Pb$_{3}$GeSn$_{2}$ [P3m1] by PBEsol → V/N 36.5 Å^3/atom
FeGeSi [Ima2], spins alternating (001) planes by PBE → net spin moment 0.00 μB per atom
TiSn2S5Se [P3m1], +0.75% uniaxial strain along [0001] by PBE+D3(BJ) → unit-cell parameter a 3.596 Å, lattice constant c 17.41 Å, crystallographic density D$_{x}$ 4.468 g/cm³, average nearest-neighbor distance ⟨d$_{NN}$⟩ 2.538 Å, smallest first-neighbour distance of titanium 2.435 Å, longest Ti–X distance (X = first-shell neighbor) 2.598 Å
ZrVN2 [P-3m1] by RPBE (remark: doubtful) → V/N 11.0 Å^3/atom
paraelectric LiNbO$_{3}$ [R$\bar{3}$c] by PBE0@PBE → computed lowest direct bandgap 5.268 eV; vs lab value: LiNbO3 (R3c): smallest direct gap = 4.3 eV (single crystal, 298 K, direct transition)
TaReS$_{2}$Se$_{2}$ [R3m] by PBE+D3(BJ) → formation enthalpy -0.64 eV/atom
Ti3ZrNb2N6 [P3m1], on the lattice of Hf3ZrNb2N6 by PBEsol → electronic DOS in a window of about ±0.4 eV centered on the Fermi energy 0.469 states/eV per atom
BiP$_{3}$ [R$\bar{3}$m], at 2 GPa by AM05 → electronic DOS in a window of about ±0.2 eV centered on the Fermi energy 0.293 states/eV per atom
WMnB8 [P2/m], on the lattice of CrMnB8 by LDA → computed band-gap energy 0.00 eV
Bi2RuFeO6 [R3], -2% biaxial strain in the (11-20) plane by PBEsol → largest on-site spin moment 3.568 μB, total energy per atom referenced to zero strain 3.528 meV atom⁻¹, mean in-plane normal stress in the tension-positive convention -2.215 GPa
Cs2InScBr6 [Fm-3m] by PBE → V/N 38.4 Å^3/atom
Sr$_{2}$InTaO$_{6}$ [Fm$\bar{3}$m] by SevenNet-0+D3(BJ) (machine-learned potential) → V/N 13.8 Å^3/atom; vs lab value: volume = 13.84 Å³/atom (diffraction)
Mg$_{6}$SiSnGe [Imm2], +2.4% biaxial strain in the (010) plane, other dimensions held by PET-OMat-S (machine-learned potential) → total energy per atom referenced to zero strain 8.473 meV atom⁻¹, mean in-plane normal stress in the tension-positive convention 2.421 GPa
AgPbAs [P4$_{2}$/mmc] by PET-OMAD-S (machine-learned potential) → V/N 27.5 Å^3/atom
CuGaO$_{2}$ [R3m] by SevenNet-l3i5 (machine-learned potential) → formation enthalpy -1.05 eV/atom
YSc$_{2}$GaN$_{4}$ [P4/mmm], on the lattice of YSc2InN4 by MACE-MPA-0 (machine-learned potential) → modulus of rigidity (Hill average) 93.82 GPa, VRH-averaged elastic modulus E 230.4 GPa, elastic stiffness c11 306.1 GPa, elastic stiffness c12 32.16 GPa, elastic stiffness c13 93.54 GPa, elastic stiffness c33 221.3 GPa
B1 ZrN by rev-vdW-DF2 → elastic stiffness c44 120.3 GPa, ν$_{H}$ 0.249, longitudinal acoustic velocity (polycrystalline average) 8.038 km s⁻¹, isotropic aggregate V$_{S}$ 4.649 km s⁻¹, elastic Debye temperature θ$_{D}$ 668.5 K; vs lab value: C44 = 138 GPa (rock salt), Poisson's ratio = 0.22 (sound velocity), Debye temperature = 515 K (B1, calorimetric, computed per mole of metal atoms, not per mole of all atoms, low-temperature specific heat)
OII-TiO$_{2}$ by PET-OMat-S (machine-learned potential) → V/N 8.7 Å^3/atom; vs lab value: TiO2 (P42/mnm): volume = 10.41 Å³/atom (diffraction)
Ni3GeSi2 [Pmm2], -1% biaxial strain in the (001) plane by MACE-MPA-0 (machine-learned potential) → total energy per atom referenced to zero strain 2.046 meV atom⁻¹, mean in-plane normal stress in the tension-positive convention -2.748 GPa
Mn$_{2}$IrCu [Pmmm], -1.2% uniaxial strain along [100] by PBE → unit-cell parameter a 2.692 Å, b lattice parameter 3.692 Å, lattice constant c 5.243 Å, crystallographic density D$_{x}$ 11.65 g/cm³, average nearest-neighbor distance ⟨d$_{NN}$⟩ 2.598 Å, smallest first-neighbour distance of manganese 2.575 Å
B2 TiCo, -2.25% uniaxial strain along [111] by LDA (remark: doubtful) → computed band-gap energy 0.00 eV; vs lab value: unstrained TiCo (Pm-3m): band gap = 0 eV (a metal, no gap)
LaPd$_{5}$ [P6/mmm] by r2SCAN → V/N 18.5 Å^3/atom; vs lab value: volume = 17.97 Å³/atom (diffraction)
W3Ag [Cmmm], at 4.5 GPa by PBE+rVV10L → electronic DOS in a window of about ±0.2 eV centered on the Fermi energy 0.612 states/eV per atom, average band velocity magnitude at E$_{F}$ 5.355 10⁵ m/s
ordered Mg$_{0.5}$Zn$_{0.5}$O [P$\bar{4}$m2], +1.5% biaxial strain in the (001) plane, other dimensions held by rigid-ion Morse (force field) → total energy per atom referenced to zero strain 4.483 meV atom⁻¹, mean in-plane normal stress in the tension-positive convention 3.890 GPa